KPt2In intermetallic (#122) / r²SCAN+rVV10 / volume: 22.0 Å³ per atom
zinc titanium nitride (ZnTiN2) (#33) / r2SCAN / net moment: 0.00 μB per atom
Pd12P2H5 (Pmm2) / r2SCAN / bulk modulus: 174 GPa
CuAu3Ga4Te8 (P-4) / r²SCAN+rVV10 / calculated band gap: 0.11 eV
lithium lutetium titanium oxide (LiLuTiO4) (#62) / r2SCAN / energy of formation: -3.23 eV per atom
NiV2O6 (P21/c), (11-1) surface / r2SCAN / surface energy: 0.65 J/m²
cristobalite-type BAsO4 (I-4), temperature: 300 / Boltzmann equation in the hybrid HSE06 / mean lattice thermal conductivity in HSE06 at 300 K: 41.8 W/(m K) / lattice thermal conductivity in its worst direction at 300 K by the Boltzmann equation in HSE06: 35.18 W/(m K) / ratio of the best direction's lattice thermal conductivity to the worst's at 300 K by the Boltzmann equation in HSE06: 1.28 / mean width of the phonons, as a share of their frequency, at 300 K by the Boltzmann equation in HSE06: 0.76 % / share of the lattice thermal conductivity that is tunnelling between modes at 300 K by the Boltzmann equation in HSE06: 0.25 %
BPSe4 (#23) / r²SCAN+rVV10 / volume: 25.1 Å³ per atom
sodium zinc tin antimonide (NaZnSnSb) (#19), temperature: 600, bands: hse06, carriers: holes, doping: 19 / AMSET without the carriers' screening of phonons (r²SCAN's bands fitted to HSE06's, with spin-orbit coupling) / mobility of holes at 600 K by AMSET: 69 cm²/(V s) / mobility of holes at 600 K by AMSET along the second-best axis: 82 cm²/(V s) / share of polar phonons in the pure crystal's scattering of holes at 600 K: 87 % / rate at which polar phonons scatter holes in the pure crystal at 600 K: 52.1 per ps / mobility with 10¹⁹ holes per cm³ at 600 K by AMSET: 57 cm²/(V s) / conductivity with 10¹⁹ holes per cm³ at 600 K by AMSET: 92 S/cm
Ba(IO3)2 (#15) / r²SCAN+rVV10 / energy of formation: -1.20 eV per atom [lab value: formation enthalpy -1027 kJ/mol (298 K)]
iridium telluride (IrTe2) (#2) / r2SCAN / ratio of the second-greatest to the greatest of the three principal plasma energies: 0.68 / share of sunlight that a flat surface absorbs: 49 % / plasmonic quality −ε1/ε2 at 1550 nm: 0.00 / reflectance at 1550 nm: 52 % / contrast of the reflectance between polarisations at 1550 nm: 14 points
calcium cerium niobium oxide (CaCeNb2O8) (#5) / PBEsol / density: 5.54 g/cm³
PtBe3Al2 (R3m) / r2SCAN / net moment: 0.00 μB per atom
KInSb3P (#62) / HSE06 / calculated least direct gap: 0.92 eV
titanium vanadium molybdenum carbide (Ti3VMoC5) (#160) / PBEsol / logarithmic mean energy of the phonons that couple: 32.3 meV / London penetration depth without defects: 67 nm / coherence length without defects: 104 nm / spread of the superconducting gap over the Fermi surface: 91 % / product of λ and the phonons' mean square energy: 1083 meV²
magnesium tungsten oxide (MgW6O12) (#148) / r2SCAN / bulk modulus: 132 GPa
lead lutetium manganese telluride (PbLuMn2Te8) (#38) / r²SCAN+rVV10 / volume: 32.1 Å³ per atom
orthorhombic Sc2W3O12 / r2SCAN / density: 4.43 g/cm³ / energy above competing phases: -8 meV/atom / cohesive energy: 6.68 eV/atom [lab value: density 4.49 g/cm³]
LiAl3 intermetallic (#139), (112) face / r2SCAN / surface energy: 0.70 J/m²
KAgAu intermetallic (#63) / r²SCAN+rVV10 / calculated band gap: 0.00 eV
Mn5Ni intermetallic (#38) / r2SCAN / shear modulus: 58 GPa / Young's modulus: 144 GPa
vanadium sulfide (VS) (#194) / Boltzmann equation in r²SCAN (remark: without scattering by spins) / ratio of the best direction's lattice thermal conductivity to the worst's at 300 K by the Boltzmann equation in r2SCAN: 1.50 / lattice thermal conductivity in its worst direction at 300 K by the Boltzmann equation in r2SCAN: 16.10 W/(m K) / mean lattice thermal conductivity at 300 K by the Boltzmann equation in r2SCAN: 19.13 W/(m K)
Lu2Rh3Al9 (Cmcm) / r2SCAN / density: 6.62 g/cm³ / energy above competing phases: -86 meV/atom / cohesive energy: 4.96 eV/atom / states at Fermi level: 0.31 per eV per atom
scandium hafnium tantalum carbide (ScHf2Ta3C6) (#12), pH: 7 / a Pourbaix diagram (r²SCAN, with tabulated energies of ions and oxides) / driving force to decompose in water at pH 7 and 1.23 V: 6.46 eV per atom / share of its atoms other than O and H that dissolve or leave as gas at pH 7 and 1.23 V: 50 % / volume of the solids with oxygen that it turns into at pH 7 and 1.23 V, over its own: 1.6